DFT results

compound  symmetry  system  method  remark  result  experiment
Mo-Pt compound MoPt  Pmma  lattice constants ordered as b < a < c  PBEsol  -  lattice constant a 4.454 Å; lattice parameter b 2.719 Å; lattice constant c 4.914 Å  a = 4.475, b = 2.729, c = 4.914 Å (on the paper's own axes)
Si  Fd-3m  recoiling Si atom, bonded to 4 Si, 144-atom cell at 0 K, kicked about 3° off [210], 38° from pointing at a bonded neighbour, on a line that passes 1.4 Å from the Si atom 3.6 Å ahead, one trajectory after a recoil of 17.2 eV  PBEsol on r2SCAN geometries  not checked against measurements  trajectory maximum of E_pot − E_pot(perfect crystal) 12.47 eV  -
Ru(0001)-(2×2) with 0.25 ML of O in hcp sites  -  Br atom (bonded to 3 Ru of the surface; one of 2 alike) of reacted SiBr4 (split into Br2Si (on O and Ru) and 2 × Br (on Ru)), surface coverage 0.99 nm⁻²  RPBE ΔSCF on r2SCAN+rVV10 geometries  its lab check passed, but had no case like this; other products may be lower  Fermi-referenced Br 3d5/2 XPS binding energy calibrated to a single measured peak 69.04 eV  -
Rh2Si (rhodium silicide)  Pnma  (101) slab, outer planes as cut: Rh/Rh/Si/Si at depths of 0.0/0.2/0.5/1.5 Å, axes: 5.5 × 3.9 × 7.4 Å  RPBE//rev-vdW-DF2  not checked against measurements  work function 4.36 eV  -
clean (001)-oriented C54 TiSi2 surface  -  Br atom (bonded to H, and to Ti of the surface) of intact adsorbed HBr, surface coverage 0.64 nm⁻²  r2SCAN ΔSCF on r2SCAN+rVV10 geometries  not checked against measurements; the thin slab distorts; the surface is metastable, as it has a lower form; at best metastable, as a reacted form is lower  Br 3d5/2 core-level shift (CLS) from Br bound to H in gas-phase HBr after conversion to the vacuum scale by adding the adsorbate-free surface's work function -2.46 eV; Br 3d5/2 initial-state shift vs. H-bound Br in HBr(g), adsorbate-free surface work function added 1.10 eV; final-state term of ΔBE(Br 3d5/2) vs. Br bonded to H in gas-phase HBr, after adding the work function Φ of the adsorbate-free surface -3.56 eV  -
native-oxide model for ruthenium consisting of a disordered RuO2 layer on Ru(0001) with 3.8 OH per square nanometre  -  reaction O-H* + RuO4 → O* and (RuO4·H)*, supercell area of 1.57 nm²  optB88-vdW//r2SCAN+rVV10  r2SCAN+rVV10 missed its lab check on barriers; a structure isn't fully relaxed; includes a rearrangement of the surface; its electronic state is in doubt; one patch of a glass that a learned potential made; other bonds change too  energy barrier with respect to the adsorbed state 0.93 eV  -
ScAl7N8  Cm  Mg on Al's site, an ordered alloy, on the 2a site with 4 N neighbours at a mean 1.91 Å, in the growth that favours it most, with chemical potentials relative to the elements of -0.85 eV for Mg and -2.23 eV for Al  r2SCAN with HSE06 band edges + a polaron self-interaction correction  the host itself is unstable; the chemical potentials are unsure; not checked against measurements  E_form at the VBM (q = 0) 1.84 eV  -
polar orthorhombic (Pca21) ZrO2 with Sr on 6.25% of the cation sites and compensating vacancies on 3.12% of the O sites  -  (001) film, in-plane biaxial strain 0%, a single quasi-random Zr30Sr2O62 configuration  r2SCAN+rVV10  not checked against measurements  ⟨ε^S⟩, static relative permittivity 25.5; static dielectric constant perpendicular to the film plane at constant strain 28.8; direction-averaged optical permittivity 4.92; long-axis (a) static dielectric constant, strain-clamped 22.2; static relative permittivity εr along the b axis at constant strain 25.6; static k value along the polar c axis at fixed strain 28.8  -